Calculated properties

Formula, Symmetry, Case, Method, Remark, Result, experiment
NaO, P42/mmc, -, LDA, without LO-TO splitting, highest optical phonon frequency at Γ 437 1/cm, "NaO (P-62m): highest zone-centre phonon 794 cm⁻¹ (powder, Raman)"
PbSi3C4, Pmm2, -, RPBE, doubtful: it includes the strain energy of another functional's geometry, ΔEf 0.28 eV atom⁻¹, -
Ge2SSe, Pmn21, -1% uniaxial strain along [100], rev-vdW-DF2, -, volume 22.3 A^3/atom, -
HfTi2Nb2N5, R3m, -, LAK, doubtful: it includes the strain energy of another functional's geometry, ΔEf -1.50 eV atom⁻¹, -